First-principles data

According to Tersoff (force field), 2H-SiC (P63mc) (-1% biaxial strain in the (10-10) plane) has a volume of 10 Å³/atom. As measured, unstrained SiC (P63mc) has a volume of 10.34 Å³/atom (diffraction).
According to HSE06@PBE, marcasite-type RuAs2 (Pnnm) (-2.25% biaxial strain in the (100) plane, other dimensions held) has a calculated band gap of 0.8 eV. Measurements on unstrained RuAs2 (Pnnm) find a band gap of 0.69 eV (powder, temperature-dependent resistivity).
According to optB86b-vdW, RuIrPtCu (P3m1, No. 156) has a formation energy of 0.1 eV/atom.
At the PET-OMAD-S (machine-learned potential) level, ZrVN2 (R-3m, No. 166) shows a formation energy of -1.5 eV/atom.
According to HSE06@PBE, KF (Fm-3m, No. 225) has a calculated smallest direct gap of 8.446 eV. In experiments on KF (Fm-3m), the band gap is 10.9 eV (rocksalt, 80 K, direct, Γ15(3/2)-Γ1 interband threshold, optical absorption).
According to DFT-PBEsol, SnSi7 (P3m1, No. 156) has a bulk modulus of 82 GPa.
According to PET-MAD-S 1.6 (machine-learned potential), Li2CN2 (I4/mmm) (+3.6% shear strain between [100] and [001]) has an energy relative to the unstrained cell of 0.452 meV/atom and a shear stress of 0.341 GPa.
At the DFT-PBEsol level, wurtzite AlAs shows a volume of 23 Å³/atom. When AlAs (F-43m) is measured, the volume is 22.67 Å³/atom (diffraction).